Computed values

1. tetragonal LaTiPt2Zn (space group I-4m2), +1.5% isotropic strain within the (100) plane: r²SCAN (remark: without LO-TO splitting) highest optical phonon frequency at Γ 224 cm⁻¹
2. TiRhCu (space group C2/c), +3% biaxial strain in the (010) plane: BLYP N(E) within ~0.2 eV of EF 0.602 states/eV per atom, E_strained − E_unstrained 23.00 meV atom⁻¹, average in-plane stress (tensile positive) 7.418 GPa
3. trigonal In2ZrBr6 (space group P-3m1): vdW-DF3-opt2 calculated lowest direct bandgap 2.228 eV
4. cubic ZrPtRuZn (space group F-43m): HSE06 N(E) within ~0.2 eV of EF 0.070 states/eV per atom, isotropic shear modulus μ (Hill approximation) 89.76 GPa, Hill-averaged Young's modulus 234.0 GPa, ν_VRH 0.303, longitudinal wave speed cL in a polycrystal 5.149 km/s, transverse sound velocity vt of the polycrystalline aggregate 2.736 km/s
5. SnSe (space group Fmm2), at 4 GPa: LDA lowest ω_opt(Γ) (< 0 if imaginary) 46.62 cm⁻¹
6. trigonal MgLaCuP2 (space group P3m1), -0.8% isotropic strain within the (11-20) plane: PET-MAD-S 1.6+D3(BJ) (machine-learned potential) E_strained − E_unstrained 1.194 meV atom⁻¹, average in-plane stress (tensile positive) -1.236 GPa
7. TiV2Mo (space group F-43m): r²SCAN N(E) within ~0.2 eV of EF 1.720 states/eV per atom, Fermi-surface average of vF 3.653 10⁵ m/s, free-carrier plasma energy averaged over all directions 7.194 eV, ρ0λ averaged over transport directions 4.082 10⁻¹⁶ Ω m²
8. Sr2Al3Ga5S14 (space group P1): GGA-PBEsol frequency of the highest optical mode at Γ in the computed cell 501.7 cm⁻¹, E_mix (ref. SrGa4S7 and SrAl4S7, both C2/c) 0.927 meV atom⁻¹
9. monoclinic Pb5ZnS5Te (space group Cm): r²SCAN a 24.24 angstrom, unit cell dimension b 4.222 angstrom, c-axis length 6.806 angstrom, D_calc 6.881 g/cm3, average nearest-neighbour interatomic distance 2.631 angstrom, conventional-cell β 105.7 °
10. tetragonal germanium diselenide (space group I-42d): r²SCAN a 5.957 angstrom, c-axis length 9.534 angstrom, D_calc 4.526 g/cm3, average nearest-neighbour interatomic distance 2.372 angstrom [experiment: a = 5.731, c = 9.691 Å (powder X-ray diffraction); GeSe2 (amorphous): density = 4.22 g/cm³]
11. cubic HfNbZn2 (space group Fm-3m): GGA-PBEsol formation energy from the elements -0.04 eV per atom
12. Ba3ZnO (space group Pm-3m), on the lattice of Ca3ZnO: r2SCAN-L N(E) within ~0.2 eV of EF 0.982 states/eV per atom
13. Ti2Pt (space group I4/mmm): BEEF-vdW Debye characteristic temperature from elastic data 359.4 K
14. tetragonal Mg3Y2Mn (space group P4/mmm): MACE-MPA-0 (machine-learned potential) isotropic shear modulus μ (Hill approximation) 20.77 GPa, Hill-averaged Young's modulus 53.00 GPa, C11 55.24 GPa, C12 27.56 GPa, C13 34.98 GPa, C33 49.38 GPa
15. hexagonal AuCuGa2O4 (space group P-6m2), at a pressure of 8 GPa: r²SCAN (remark: without LO-TO splitting) highest optical phonon frequency at Γ 784 cm⁻¹
16. rhombohedral BeZn3S3Se (space group R3m): GGA-PBEsol electron effective mass m* 0.23 m0
17. tetragonal Zr2Ti2SnSb (space group I4mm), using the Zr2Ti2BiSb cell parameters: r²SCAN calculated energy band gap 0.00 eV
18. tetragonal Cs2Na2OAt2 (space group I4/mmm): PBE0 (remark: without LO-TO splitting) highest optical phonon frequency at Γ 301 cm⁻¹
19. ruthenium, uniaxial [11-20] strain of +1.5%: HSE06 calculated energy band gap 0.00 eV [experiment: unstrained Ru (P63/mmc): band gap = 0 eV (a metal, no gap)]
20. cubic HfFe4Pd (space group F-43m): MACE-MPA-0 (machine-learned potential) isotropic shear modulus μ (Hill approximation) 88.67 GPa, Hill-averaged Young's modulus 230.5 GPa, C11 295.4 GPa, C12 139.9 GPa, C44 96.81 GPa, ν_VRH 0.300
21. 1T-SnSSe, uniaxial [11-20] strain of +2%: DD-r2SCANH calculated energy band gap 1.62 eV [experiment: SnSSe (alloy, P-3m1): band gap = 1.59 eV (nanostructure, diffuse reflectance)]
22. monoclinic TlSbF4 (space group C2): GGA-PBEsol (remark: doubtful) directionally averaged hole effective mass (harmonic mean) 2.630 m0
23. tetragonal LaZnIn2 (space group P4/mmm): GGA-PBEsol lowest ω_opt(Γ) (< 0 if imaginary) 50.03 cm⁻¹
24. monoclinic Ti2HgI2Br2 (space group C2/m): BEEF-vdW (remark: doubtful: it relaxed to a cell whose proportions differ from the given one's by over 8%) electron effective mass m* 1.54 m0
25. BaNaAuF6 (space group C2): r2SCAN-L calculated lowest direct bandgap 1.857 eV
26. monoclinic BaSrPb4Te6 (space group C2/m): r²SCAN directionally averaged hole effective mass (harmonic mean) 0.220 m0, frequency of the highest optical mode at Γ in the computed cell 142.8 cm⁻¹, E_mix (ref. SrPb2Te3 and BaPb2Te3, both Immm) -0.367 meV atom⁻¹
27. trigonal SrYZn2Si2 (space group P-3m1): LDA volume 20.4 Å^3/atom
28. L12 PtPd3 (space group Pm-3m), -3% biaxial strain in the (001) plane: HSE06 (remark: doubtful) Fermi-surface average of vF 3.397 10⁵ m/s
29. CaPdAlSi2 (space group I-4m2): r²SCAN volume 17.5 Å^3/atom
30. ScAgSe2 (space group C2/m): PET-OMat-S+D3(BJ) (machine-learned potential) Debye characteristic temperature from elastic data 209.9 K
31. cubic tungsten triselenide (space group Pm-3m): r²SCAN a 4.915 angstrom, D_calc 5.883 g/cm3, average nearest-neighbour interatomic distance 2.458 angstrom, mean bond length at the Se site for 2-fold coordination 2.458 angstrom
32. monoclinic In2Pb (space group C2/m): PET-MAD-S 1.6 (machine-learned potential) (remark: without LO-TO splitting) highest optical phonon frequency at Γ 94 cm⁻¹